DFT results

At the DFT (r2SCAN) level, Mg$_{2}$Cd$_{4}$Zn$_{4}$TeS$_{9}$ (space group R3m, rhombohedral) (well-separated dopants) shows a cell parameter a of 8.048 Å, a cell length c of 49.90 Å and a minimum distance between the two tellurium atoms of 6.640 Å. At the DFT (PBEsol) level, a nanosheet of InGaS$_{2}$ (indium gallium sulfide) shows a cell parameter a of 3.702 Å, a cell parameter along the b axis of 6.410 Å, a ⟨d$_{NN}$⟩ of 2.433 Å, an out-of-plane distance between the outermost atoms of 4.925 Å and a mean interatomic distance between sulfur and its 3 nearest neighbouring atoms of 2.433 Å. According to DFT (r2SCAN), a substitutional C impurity at the N site (C$_\text{N}$) in Ga$_{4}$PN$_{3}$ (space group P$\bar{4}$3m, cubic) (site fraction 1/12) has a cell parameter a of 4.753 Å, a mean distance between the dopant and its 4 nearest neighbours of 2.007 Å and a volume change per atom of 0.459 %. According to DFT (LDA), Na2S (space group Fm-3m) has a cell parameter a of 6.386 Å, a crystal density of 1.990 g cm⁻³, a ⟨d$_{NN}$⟩ of 2.765 Å and a minimum interatomic distance of 2.765 Å. Measurements on it find a = 6.53 Å (fluorite, X-ray diffraction) and a density of 1.856 g/cm³ (293 K). At the DFT (r2SCAN) level, P substituting for Ge (site 1 of 5) in Sn2Ge5Si (space group P3m1) (20% P) shows a cell parameter a of 4.153 Å, a cell length c of 13.48 Å, a mean distance between the dopant and its 4 nearest neighbours of 2.534 Å and a volume change per atom of -0.820 %. According to DFT (PBE), intermetallic LiPt$_{7}$ (space group Fm$\bar{3}$m, cubic) has a cell parameter a of 7.848 Å. As measured, LiPt7 (Fm-3m) has a = 7.725 Å (diffraction). According to DFT (PBEsol), a substitutional Pb impurity at the Ge site (Pb$_\text{Ge}$) in Ca$_{4}$GeN$_{4}$ (space group P2$_{1}$/c, monoclinic) (site fraction 1/4) has a cell parameter a of 9.246 Å, a cell parameter along the b axis of 6.048 Å, a cell length c of 11.19 Å, a mean distance between the dopant and its 4 nearest neighbours of 2.172 Å and a volume change per atom of 2.764 %. According to DFT (PBEsol), GaAlAs2 (space group Cm) has a cell parameter a of 14.92 Å, a cell parameter along the b axis of 4.013 Å, a cell length c of 6.942 Å, a crystal density of 4.452 g cm⁻³, a ⟨d$_{NN}$⟩ of 2.458 Å and a β angle of the conventional unit cell of 117.7 deg.